Simulation summary

Crystal, Space group, Case, Theory, Remark, Result, experimental value
Ag₃MgLi, P2₁/m, (11-3) slab, r2SCAN, -, work function φ 3.87 eV, -
Nb₂Ba₃O₇, I4/mmm, temperature: 300, "Boltzmann equation in PET-OMat, on a structure that the potential relaxed and DFT didn't", "without scattering by electrons or spins; metallic, and in good metals electrons carry most of the heat; the lattice part leaves out scattering by electrons, so may be too high", "average κ_L at 300 K (MLIP, BTE) 3.89 W/m-K; κ_ph at 300 K along the most thermally conductive direction, from the BTE using a machine learning potential (MLP) 4.58 W/m-K; lattice thermal conductivity along the least conductive direction at 300 K (BTE, machine-learned potential) 2.52 W/m-K; ratio of maximum to minimum directional lattice thermal conductivity at 300 K from the Boltzmann transport equation with a machine learning interatomic potential 1.82; MLIP-BTE average κ_lat at 300 K with no isotope scattering 3.91 W/m-K; aa component of the lattice thermal conductivity tensor at 300 K (phonon Boltzmann equation, ML interatomic potential) 4.58 W/m-K", -
Sc₄GeS₃, Cmmm, -, r2SCAN, -, net magnetization 0.00 μB per atom, -
spinel Fe₂ZnO₄, -, -, HSE06, -, volume 10.8 Å3/atom, volume = 10.74 Å³/atom (diffraction)
inverse Heusler RhFe₂Ge, -, -, PBEsol, -, mean current spin polarization ⟨P⟩ (e-ph scattering only) 58 %; maximum current spin polarization in any direction (electron–phonon scattering only) 58 %; magnitude of the mean spin polarization P of the phonon-limited conductivity 58 %; phonon-limited resistivity along the most conductive direction at 300 K 18.54 μΩ-cm, -
Zn₂TeS, Cm, -, HSEsol, -, volume 23.3 Å3/atom, -
AgMgInSe3, C2221, -, r2SCAN, -, shear modulus of elasticity 15 GPa; elastic modulus 41 GPa, -
BeLiRbTe₂, Cmme, -, r2SCAN+rVV10, -, net magnetization 0.00 μB per atom, -
Ga₄BaO₇, C2/c, -, Boltzmann equation in r2SCAN, -, wave-like tunneling fraction of the lattice thermal conductivity at 300 K from the Boltzmann transport equation with r2SCAN 8.28 %; max-to-min anisotropy ratio of the phonon thermal conductivity at 300 K from r²SCAN BTE calculations 1.68; smallest principal value of the lattice thermal conductivity tensor at 300 K calculated with the r²SCAN functional 3.70 W/m-K; average phonon linewidth-to-frequency ratio at 300 K from the Boltzmann transport equation with r2SCAN 1.89 %; average lattice thermal conductivity at 300 K from the Boltzmann transport equation with r2SCAN 4.65 W/m-K, -
TiMn2Ga5, I4/mmm, "j: 0.6, double counting: fixed, bands: r2scan, kelvin: 600", "r2SCAN+DMFT at 600 K with J = 0.6 eV and a fixed double counting, paramagnetic, with an assumed rate for phonons", -, "paramagnetic ρ_DMFT(600 K) 174 μΩ-cm; thermopower S (DMFT, PM phase, 600 K) 4 μV/K", -
Al₂Ca₃As₄, C2/c, -, HSE06, -, computed E_g 1.69 eV, -
V₃Ti₂C₄, C2/m, (101) slab, r2SCAN, -, work function φ 4.07 eV, -
SrGeTeO6, P312, -, DD-RSH-CAM with spin-orbit coupling, -, offset of the lowest direct gap above the band gap calculated with DD-RSH-CAM 0.18 eV, -
Nb₂ZrC₃, P-3m1, spin-orbit: if heavy, "phonons alone in r2SCAN, at 300 K", -, "ρ_ph(300 K) from r2SCAN with any SOC correction 28.53 μΩ-cm; electron mean free path λ at 300 K (r2SCAN, with any SOC correction) 4.3 nm", -
SnZrSe₄, Imm2, -, Boltzmann equation in r2SCAN+rVV10, relaxed again to a c axis 6% shorter than its try's, "wave-like tunneling fraction of the lattice thermal conductivity at 300 K from the Boltzmann transport equation with r2SCAN 3.14 %; max-to-min anisotropy ratio of the phonon thermal conductivity at 300 K from r²SCAN BTE calculations 6.08; lowest directional κ_L at 300 K (r2SCAN, phonon BTE) 0.86 W/m-K; average phonon linewidth-to-frequency ratio at 300 K from the Boltzmann transport equation with r2SCAN 3.20 %; average lattice thermal conductivity at 300 K from the Boltzmann transport equation with r2SCAN 3.09 W/m-K", -
Sc₅S₇, C2/m, -, r2SCAN, -, phonon-limited resistivity along the most conductive direction at 300 K 37.20 μΩ-cm, -